Simulation summary

| crystal | space group | system | measured | theory | remark | result |
|---|---|---|---|---|---|---|
| hexagonal Al1 C2 Hf3 | P6₃/mmc, No. 194 | at the lattice parameters of Ta₃AlC₂ | - | rSCAN | - | density of electronic states g(E) within roughly 0.4 eV on either side of the Fermi level 0.238 states/eV per atom |
| Sr2RuNbO6 | I4/m | - | - | DFT (LDA) | - | total magnetic moment per atom 0.10 μB/atom |
| TaNb4N5 | Amm2 | - | - | MACE-MPA-0 (machine-learned potential) | - | minimum optical phonon frequency ω_min at the Γ point (imaginary modes negative) 87.45 1/cm |
| Ti2TaMoSi4 | Pmm2 | - | - | WC | - | density of electronic states g(E) within roughly 0.2 eV on either side of the Fermi level 0.436 states/eV per atom |
| rhombohedral ordered Cd₀.₇₅Zn₀.₂₅S₀.₇₅Se₀.₂₅ | R3m, No. 160 | biaxially strained by +0.8% in the (10-10) plane | - | DFT (PBEsol) | - | theoretical VBM–CBM gap 0.95 eV |
| trigonal Au1 In1 Se2 | P3m1, No. 156 | - | - | PET-MAD-S 1.6 (machine-learned potential) | - | atomic volume 28.1 Å^3/atom |
| rhombohedral Se3 Sn1 Zr1 | R3m, No. 160 | - | - | DFT (PBEsol) | - | formation energy -0.79 eV per atom |
| SnSb2Te4 | - | sheet, -1% biaxial strain in its plane | - | rSCAN | - | EA 3.99 eV |
| tetragonal ordered Ba₀.₅Ca₀.₅TiO₃ | P4/mmm, No. 123 | biaxially strained by -1.2% in the (110) plane | - | DFT (LDA) | - | energy relative to the unstrained structure 4.511 meV per atom; average in-plane stress (tensile positive) -5.075 GPa |
| monoclinic ordered Mg₀.₂₅Zn₀.₇₅O | Cm, No. 8 | - | - | DFT (PBEsol) | - | unit-cell parameter a 11.80 Å; length of lattice vector b 3.255 Å; lattice parameter c 5.609 Å; crystallographic density Dx 4.980 g/cm^3; average nearest-neighbour interatomic distance 1.969 Å; β (conventional cell) 118.4 deg |
| Ruddlesden–Popper Ba₃Sn₂O₇ | - | - | - | optB88-vdW | - | formation energy -2.61 eV per atom |
| trigonal Mo1 N2 Zr1 | P-3m1, No. 164 | - | - | PET-OMat-S (machine-learned potential) | - | stiffness matrix element C44 187.3 GPa |
| trigonal ordered Cd₀.₅Hg₀.₅Te | P3m1, No. 156 | biaxially strained by -2% in the (0001) plane | - | PET-OMat-S+D3(BJ) (machine-learned potential) | - | atomic volume 34.1 Å^3/atom |
| tetragonal ordered AlP₀.₅As₀.₅ | P-4m2, No. 115 | - | - | HSE06@PBE | - | theoretical lowest direct bandgap 2.116 eV |
| monoclinic As3 Cd2 I1 | C2/c, No. 15 | biaxially strained by +3% in the (001) plane | As3 Cd2 I1 (C2/c): a = 8.436, b = 9.594, c = 7.952 Å (diffraction structure refinement, on the paper's own axes) | DFT (PBEsol) | - | unit-cell parameter a 8.660 Å; length of lattice vector b 9.855 Å; lattice parameter c 7.801 Å; crystallographic density Dx 5.863 g/cm^3; average nearest-neighbour interatomic distance 2.617 Å; shortest center-to-vertex distance in the As coordination polyhedron 2.431 Å |
| trigonal ordered In₀.₅Ga₀.₅Se₀.₇₅Te₀.₂₅ | P3m1, No. 156 | biaxially strained by -0.8% in the (0001) plane | - | PBE0@PBE | - | theoretical VBM–CBM gap 1.72 eV |
| tetragonal chromium nitride | I4/mmm, No. 139 | - | CrN (orthorhombic antiferromagnetic, Pnma): ordered moment 2.36 μB (for Cr, neutron diffraction) | DFT (PBE) | - | largest on-site spin moment 2.062 μB |
| cubic zirconium monoarsenide | Fm-3m, No. 225 | - | - | WC | - | longitudinal sound speed in the polycrystalline material 5.677 km/s; vt (polycrystal) 3.127 km/s; ΘD (elastic) 382.9 K |
| orthorhombic As1 Nb1 O4 | Cmmm, No. 65 | - | - | SevenNet-0 (machine-learned potential) | - | polycrystalline shear modulus in the Voigt-Reuss-Hill approximation 63.97 GPa; VRH Young's modulus 164.8 GPa |
| tetragonal Co1 Fe1 Pd1 | I4mm, No. 107 | - | - | DFT (PBE) | - | total magnetic moment per atom 1.63 μB/atom |
| trigonal ordered CuGa₀.₅Al₀.₅O₂ | P-3m1, No. 164 | - | - | DFT (r2SCAN) | - | bulk modulus 182 GPa |
| monoclinic Ge1 Mo1 Si3 Ti3 | Pm, No. 6 | under uniaxial strain of -3% in the [100] direction | - | DFT (PBEsol) | doubtful: it relaxed to a cell whose proportions differ from the given one's by over 8% | theoretical VBM–CBM gap 0.00 eV |
| gallium nitride | - | biaxially strained by +0.75% in the (0001) plane | unstrained GaN (hexagonal, P63mc): hole mass 0.6 m_e (298 K) | r2SCAN+D3(BJ)-ATM | - | directionally averaged hole effective mass (harmonic mean) 0.434 mₑ; energy relative to the unstrained structure 1.780 meV per atom; average in-plane stress (tensile positive) 3.318 GPa |
| ZrNbCN | P4/mmm | P4/mmm order with 33% unlike pairs | - | PET-OMAD-S (machine-learned potential) | - | atomic volume 11.5 Å^3/atom |